First-principles data

compound, space group, system, functional, remark, result, lab value
Ga2Al2P3Sb, R3m, shear strain of +2.25% between the [0001] and [1-100] directions, DFT-PBEsol, doubtful: the gap is so narrow that the bands may be crossed or inverted, computed electronic band gap 0.06 eV, -
PbCd5Se6, C2/m, -, DFT-PBEsol, -, formation energy -0.50 eV/atom, -
TiAuAl, F-43m, -, RPA@r2SCAN, -, formation energy -0.42 eV/atom, -
ScPO4, Cmmm, -, GW (G₀W₀@r2SCAN), -, computed electronic band gap 3.56 eV, "ScPO4 (I41/amd): optical gap = 7.5 eV (powder, exciton peak in VUV luminescence excitation spectrum)"
TiGaSi, Cmcm, "+2.4% (001) biaxial strain, out-of-plane dimension fixed", DFT-r2SCAN, -, density of states within about 0.2 eV of the Fermi energy 0.502 states/eV per atom; E(ε) − E(0) 14.19 meV per atom; mean biaxial stress (tension positive) 5.931 GPa, -
K2NaYI6, R3, -, PET-MAD-S 1.6 (machine-learned potential), -, average volume per atom 43.4 Å³ per atom, -
ordered YSb0.5As0.5, P4/mmm, -, PET-OMAD-S (machine-learned potential), -, G_Hill 40.89 GPa; VRH-averaged elastic modulus E 104.1 GPa; ω_max(Γ) of the simulation cell 202.7 cm-1; excess enthalpy over a mechanical mixture of Fm-3m YSb and Fm-3m YAs 53.95 meV per atom; Poisson's ratio (Voigt–Reuss–Hill average) 0.273; polycrystalline P-wave velocity 4.701 km/s, -
In3AlN2As2, R3m, -, optB88-vdW, -, density of states within about 0.2 eV of the Fermi energy 0.098 states/eV per atom, -
In2Ga2P3Sb, Amm2, -, PET-MAD-S 1.6 (machine-learned potential), -, G_Hill 32.97 GPa; VRH-averaged elastic modulus E 84.04 GPa; Poisson's ratio (Voigt–Reuss–Hill average) 0.275; H_V (empirical estimate) 4.978 GPa; polycrystalline P-wave velocity 4.674 km/s; S-wave velocity of the polycrystalline material 2.606 km/s, -
Ni2Al3, I4/mmm, -, DFT-r2SCAN, -, computed electronic band gap 0.00 eV, -
Be2SnGeP4, I-4, -, DD-RSH-CAM, -, computed electronic band gap 1.65 eV, -
In2Ga3P3Se3, Pmm2, -, SCAN+rVV10, -, direction-averaged hole mass m_h (harmonic mean) 0.522 m_0, -
BaSnN2, P4/nmm, -, DFT-PBEsol, -, formation energy -0.33 eV/atom, -
Hf2InC, R-3m, -, PET-OMat-S (machine-learned potential), -, formation energy -0.73 eV/atom, -
Mg2CdZnO4, Cm, -, MACE-MPA-0+D3(BJ) (machine-learned potential), -, G_Hill 30.41 GPa; VRH-averaged elastic modulus E 83.55 GPa; Poisson's ratio (Voigt–Reuss–Hill average) 0.374; polycrystalline P-wave velocity 5.696 km/s; S-wave velocity of the polycrystalline material 2.559 km/s; Debye temperature derived from elastic moduli 365.6 K, -
InAl2P3, I-4m2, "(001) biaxial strain, ε = -1%", DFT-PBEsol, -, computed E_g (direct) 1.688 eV, -
ordered ZnCl1.5Br0.5, Pmm2, -, PET-OMat-S+D3(BJ) (machine-learned potential), -, G_Hill 8.44 GPa; VRH-averaged elastic modulus E 21.82 GPa; Poisson's ratio (Voigt–Reuss–Hill average) 0.292, -
SnSi5C6, P3m1, -1.6% biaxial strain in the (0001) plane, GFN1-xTB (tight binding), -, computed electronic band gap 1.68 eV, -
MgZnSi2Sb2P2, C2, -, rev-vdW-DF2, -, computed electronic band gap 0.46 eV, -
SnZnTe2, P3m1, -, DFT-HSE06, -, computed E_g (direct) 0.741 eV, -
ZrRuCl6, P31m, -, TM, doubtful: it includes the strain energy of another functional's geometry, formation energy -1.41 eV/atom, -
CdPbF6, R-3, -, QSGW, -, computed electronic band gap 7.39 eV, -
ZnNiH3, Pm-3m, -, r2SCAN+rVV10, -, average volume per atom 7.0 Å³ per atom, -
chalcopyrite CuBSe2, -, -, SevenNet-0 (machine-learned potential), -, formation energy -0.14 eV/atom, -